Calculated properties

When berndtite (SnS2) [P-3m1] is calculated with HSE06@PBE, the calculated maximum gap around the Fermi energy is 2.282 eV and the calculated HOMO-LUMO energy gap ΔEHL is 2.282 eV. Experimentally, it has a band gap of 2.3 eV (hexagonal).
We ran MVS on In substituting for Cd (site 2 of 3) in Cd3Zn4Te7 [R3m] (1 in 9) and found that its calculated maximum gap around the Fermi energy is 2.035 eV and its calculated HOMO-LUMO energy gap ΔEHL is 0.000 eV.
We ran HSE06 on CrN [I4/mmm] and found that its calculated maximum gap around the Fermi energy is 1.622 eV, its calculated HOMO-LUMO energy gap ΔEHL is 1.622 eV and its largest on-site spin moment is 2.740 μB. As measured, CrN (phase not stated) has an ordered moment of 2.36 μB (for Cr, 4.2 K, low-temperature distorted phase, neutron diffraction).
When AlB2P3 [Pmm2] is calculated with GW (G0W0 from HSE06), the calculated maximum gap around the Fermi energy is 1.372 eV and the calculated HOMO-LUMO energy gap ΔEHL is 1.372 eV.
When orthorhombic CsPbCl3 [Pnma] is calculated with PBEsol, the calculated maximum gap around the Fermi energy is 2.253 eV and the calculated HOMO-LUMO energy gap ΔEHL is 2.253 eV.
When Ag3PS4 [Pmn21] is calculated with AM05, the calculated maximum gap around the Fermi energy is 1.180 eV and the calculated HOMO-LUMO energy gap ΔEHL is 1.180 eV. In the lab, it shows a band gap of 2.43 eV (powder, diffuse reflectance).
When AlVO4 [F-43m] is calculated with HISS, the calculated maximum gap around the Fermi energy is 5.661 eV and the calculated HOMO-LUMO energy gap ΔEHL is 5.661 eV.
We ran HSE06 on N substituting for O (site 5 of 5) in MgZrTiO5 [Cmc2_1] (with 3.33% nitrogen) (remark: doubtful: the cells may be in different spin or electronic states, so their differences needn't come from the stated change) and found that its calculated maximum gap around the Fermi energy is 2.259 eV and its calculated HOMO-LUMO energy gap ΔEHL is 2.259 eV.
We ran HSE06 on FeTi2O5 [Cmcm] (remark: doubtful) and found that its calculated maximum gap around the Fermi energy is 1.944 eV.
When beta-TeO3 is calculated with PBEsol, the calculated maximum gap around the Fermi energy is 1.360 eV and the calculated HOMO-LUMO energy gap ΔEHL is 1.360 eV. As measured, it has a band gap of 3.25 eV (VF3-type rhombohedral (phase I, beta-TeO3), powder).
When Rh substituting for Ga (site 2 of 2) in hexagonal Ga2S3 [P61] (1 in 12) is calculated with HSE06, the calculated maximum gap around the Fermi energy is 1.909 eV and the calculated HOMO-LUMO energy gap ΔEHL is 1.909 eV. Experimentally, undoped Ga2S3 (Cc) has a band gap of 2.8 eV.
When rocksalt SrO is calculated with HSE06, the calculated maximum gap around the Fermi energy is 4.768 eV and the calculated HOMO-LUMO energy gap ΔEHL is 4.768 eV. In the lab, SrO (Fm-3m) shows a band gap of 5.7 eV.
We ran DD-RSH-CAM on Cd substituting for Zn in orthorhombic Cu2ZnSiSe4 (substituted fraction x = 1/4) and found that its calculated maximum gap around the Fermi energy is 2.108 eV and its calculated HOMO-LUMO energy gap ΔEHL is 2.108 eV. Measurements on undoped Cu2ZnSiSe4 (wurtz-stannite, Pmn21) find a band gap of 2.2 eV (indirect, E parallel to c, extrapolated to 0 K).
When Ir substituting for Ru in RuTlF6 [R-3] (1 in 4) is calculated with r2SCAN, the calculated maximum gap around the Fermi energy is 0.641 eV and the calculated HOMO-LUMO energy gap ΔEHL is 0.000 eV.
When Te substituting for Ag in AgBC4N4 [P-43m] (1 in 4) is calculated with r2SCAN+rVV10, the calculated maximum gap around the Fermi energy is 1.952 eV and the calculated HOMO-LUMO energy gap ΔEHL is 1.095 eV.
When a neutral vacancy on the vanadium sublattice in Ca2VO3 [Immm] (36-atom supercell) is calculated with HSE06 (remark: doubtful), the calculated maximum gap around the Fermi energy is 1.227 eV.
We ran DD-r2SCANH on a neutral vacancy on the B sublattice (site 2 of 2) in Al2BP3 [Cm] (72-atom supercell) and found that its calculated maximum gap around the Fermi energy is 0.645 eV and its largest on-site spin moment is 0.275 μB.
When P substituting for Se in a sheet of ZrSn2Se6 (substituted fraction x = 1/24) is calculated with HSE06, the calculated maximum gap around the Fermi energy is 0.692 eV and the calculated HOMO-LUMO energy gap ΔEHL is 0.000 eV.
When a neutral Rb vacancy (site 1 of 2) in CsRb2YI6 [R3] (30-atom cell) is calculated with PBEsol, the calculated maximum gap around the Fermi energy is 3.188 eV and the calculated HOMO-LUMO energy gap ΔEHL is 0.000 eV.
When Zr substituting for La in LaAuS2 [Pbcm] (substituted fraction x = 1/8) is calculated with SOGGA, the calculated maximum gap around the Fermi energy is 0.791 eV and the calculated HOMO-LUMO energy gap ΔEHL is 0.000 eV.
When a neutral vacancy on the Pb sublattice in K4PbF6 [R-3c] (44-atom supercell) is calculated with LDA, the calculated maximum gap around the Fermi energy is 3.719 eV and the calculated HOMO-LUMO energy gap ΔEHL is 0.787 eV.
When ZnSiPAs [I212121] is calculated with HSE06, the calculated maximum gap around the Fermi energy is 1.802 eV and the calculated HOMO-LUMO energy gap ΔEHL is 1.802 eV.
When a neutral vacancy on the Cl sublattice (1-fold site) in TaCl3Br [Immm] (30-atom supercell) is calculated with PBE0 (remark: doubtful), the calculated maximum gap around the Fermi energy is 1.594 eV.
When neutral antisite P on the Ga sublattice (site 3 of 4) in Ga4Al3P4As3 [Cm] (42-atom supercell) is calculated with r2SCAN, the calculated maximum gap around the Fermi energy is 0.999 eV and the calculated HOMO-LUMO energy gap ΔEHL is 0.462 eV.